1T-platinum disulfide was studied in rev-vdW-DF2 (remark: doubtful: the gap is so narrow that the bands may be inverted), where its hole conductivity effective mass (directional harmonic mean) equals 0.609 m0. rhombohedral LuAsO₃ [R3m] was studied in PBEsol (remark: doubtful), where its hole conductivity effective mass (directional harmonic mean) equals 2.209 m0. Within HSE06, Nb2Ir2GaBi [I-42d] (remark: doubtful) is found to have a hole conductivity effective mass (directional harmonic mean) of 0.527 m0. NiAs-type barium oxide was studied in MS0 (remark: doubtful), where its hole conductivity effective mass (directional harmonic mean) equals 0.889 m0. NaLi2Rh3O6 [R-3] was studied in PBEsol, where its hole conductivity effective mass (directional harmonic mean) equals 2.437 m0, its modulus of rigidity (Hill average) equals 41.82 GPa, its Hill Young's modulus E_H equals 112.3 GPa, its single-crystal elastic constant C11 equals 240.9 GPa and its single-crystal elastic constant C12 equals 85.17 GPa. monoclinic cesium potassium silver arsenide Cs₃KAg₂As₂ [Pm] (using the Cs₃KAg₂P₂ cell parameters) was studied in TPSS, where its hole conductivity effective mass (directional harmonic mean) equals 1.784 m0. cuprite (cuprous oxide) was studied in r2SCAN, where its hole conductivity effective mass (directional harmonic mean) equals 0.418 m0. As measured, it has a hole mass of 0.7 m_e (cuprite, single crystal, 1.2 K, magneto-absorption up to 32 T with exciton level fit). Within revTPSS, rhombohedral AlB₄N₃P₂ [R3m] (remark: doubtful: the gap is so narrow that the bands may be inverted) is found to have a hole conductivity effective mass (directional harmonic mean) of 0.388 m0.